We ran r2SCAN on the (121) surface of Dy2Tl (space group Pmmn) and found that its surface energy γ is 1.1 J m-2. When monoclinic Sr<sub>2</sub>Cu(PO<sub>4</sub>)<sub>2</sub> (space group C2/m, #12) is calculated with r2SCAN+U, the bulk modulus B is 74 GPa. We ran DD-r2SCANH with spin-orbit coupling on rhombohedral ordered Cd<sub>0.8</sub>Zn<sub>0.2</sub>Te (space group R3m, #160) and found that its computed VBM–CBM gap is 1.6 eV. Measurements on Cd0.8Zn0.2Te (alloy, F-43m) find a band gap of 1.57 eV (300 K, optical transmission cut-on). When AuSb (space group Fm-3m) is calculated with r2SCAN+rVV10, the magnetization M is 0.0 μ_B/atom. We ran Boltzmann equation in the hybrid HSE06 on orthorhombic La<sub>2</sub>ZrO<sub>5</sub> (space group Pnma, #62) and found that its average phonon broadening relative to mode frequency at 300 K from the BTE with the HSE06 hybrid functional is 10.25 %. We ran r2SCAN on the orthorhombic In<sub>2</sub>Te<sub>2</sub>S(110) surface (space group Imm2, #44) and found that its surface energy γ is 0.3 J m-2. When Ba4Co2O9 (space group P-3m1) is calculated with r2SCAN, the formation enthalpy is -2.0 eV per atom. We ran r2SCAN on Sc4PdZn3 (space group Im-3m) (spin-orbit: if heavy) and found that its r2SCAN resistivity of a square wire of width 8 nm at 300 K, including any spin-orbit correction is 54.3 μΩ cm. When NaZn2InTe4 (space group I-42m) is calculated with r2SCAN+rVV10, the bulk modulus B is 38 GPa. When ZrNbHgC (space group P63mc) is calculated with r2SCAN, the volume is 17 A^3/atom. When rhombohedral Sr<sub>3</sub>MoO<sub>6</sub> (space group R-3, #148) is calculated with r2SCAN, the magnetization M is 0.0 μ_B/atom. We ran Meep, on r2SCAN+rVV10 on tetragonal Th<sub>4</sub>Co<sub>3</sub>Sb<sub>8</sub> (space group P-4m2, #115) and found that its wire-grid polarizer extinction ratio at 193 nm is 19.1 dB and its wire grid polarizer transmission (193 nm) is 30 %. We ran r2SCAN+rVV10 on the (010) surface of Ga2Te3 (space group Cc) and found that its surface energy γ is 0.4 J m-2. When cubic ordered Mg<sub>0.75</sub>Cd<sub>0.25</sub>S (space group P-43m, #215) is calculated with Boltzmann equation in r2SCAN, the coherence fraction κ<sub>C</sub>/(κ<sub>P</sub> + κ<sub>C</sub>) at 300 K from r2SCAN BTE calculations is 1.82 %, the ratio of κ<sub>L</sub> in the most conductive direction to that in the least conductive at 300 K (Boltzmann transport, r²SCAN) is 1.00, the κ<sub>lat</sub> along the lowest-conductivity axis (T = 300 K, BTE, r²SCAN) is 12.86 W/(m·K), the mean ratio of phonon line width to phonon frequency at 300 K (DFT-BTE, r2SCAN) is 0.93 % and the average κ<sub>L</sub> at 300 K (BTE, r2SCAN) is 12.86 W/(m·K). We ran r2SCAN, from the optical spectrum on hexagonal ScCuSi (space group P-62m, #189) and found that its Drude plasma energy ħω_p is 2.18 eV. We ran r2SCAN+rVV10 on orthorhombic LaCrSe<sub>3</sub> (space group Pnma, #62) and found that its volume is 22 A^3/atom. When the tetragonal Sc<sub>4</sub>Mg<sub>3</sub>Cu(001) surface (space group P4/mmm, #123) is calculated with r2SCAN+rVV10, the surface energy γ is 1.1 J m-2. We ran r2SCAN+U on monoclinic Li<sub>2</sub>Ni<sub>3</sub>F<sub>8</sub> (space group C2/m, #12) and found that its formation enthalpy is -2.5 eV per atom. When hexagonal SrSb<sub>4</sub>O<sub>11</sub> (space group P6<sub>3</sub>22, #182) is calculated with HSE06, the computed minimum direct energy gap is 2.59 eV and the computed band gap in the presence of spin-orbit coupling is 2.60 eV. When monoclinic MgAg<sub>3</sub>Ga (space group P2<sub>1</sub>/c, #14) is calculated with r2SCAN, the formation enthalpy is -0.1 eV per atom. We ran PBEsol on cubic Ho<sub>3</sub>SnN (space group Pm-3m, #221) and found that its volume is 21 A^3/atom. We ran r2SCAN on orthorhombic Sc<sub>3</sub>Mg<sub>4</sub>Al (space group Immm, #71) and found that its magnetization M is 0.0 μ_B/atom. When tetragonal Zn<sub>2</sub>PbGeAs<sub>4</sub> (space group I-4, #82) is calculated with r2SCAN, the shear modulus of elasticity is 35 GPa and the Young's modulus (Y) is 88 GPa. We ran r2SCAN on the (105) surface of Ba2MnZn2As2O2 (space group I4/mmm) and found that its surface energy γ is 0.6 J m-2. When V6Mo5Rh (space group Immm) is calculated with r2SCAN, the shear modulus of elasticity is 97 GPa and the Young's modulus (Y) is 257 GPa. When hexagonal Ti<sub>3</sub>V<sub>2</sub>Ge<sub>3</sub> (space group P6<sub>3</sub>/mcm, #193) is calculated with r2SCAN, the bulk modulus B is 145 GPa. We ran r2SCAN on tetragonal GdVO<sub>4</sub> (space group I4<sub>1</sub>/amd, #141) and found that its formation enthalpy is -3.3 eV per atom. We ran DD-r2SCANH with spin-orbit coupling on Li2Ta4O11 (space group R-3c) and found that its smallest vertical gap relative to the band gap E<sub>g</sub>, both from DD-r2SCANH is 0.25 eV. When triclinic Bi<sub>2</sub>Cu<sub>5</sub>B<sub>4</sub>O<sub>14</sub> (space group P-1, #2) is calculated with r2SCAN+U (remark: the magnetic order is undecided), the magnetization M is 0.0 μ_B/atom. When orthorhombic HfGe (space group Cmcm, #63) is calculated with r2SCAN, the bulk modulus B is 136 GPa. We ran r2SCAN, from the optical spectrum on L21 ScCo<sub>2</sub>Sn and found that its Drude plasma energy ħω_p is 3.77 eV. We ran HSE06 with independent particles, at long wavelengths on monoclinic NaMnF<sub>4</sub> (space group P2<sub>1</sub>/c, #14) and found that its long-wavelength birefringence in the independent-particle approximation with HSE06 bands is 0.055 and its long-wavelength refractive index (HSE06-IPA) is 1.47.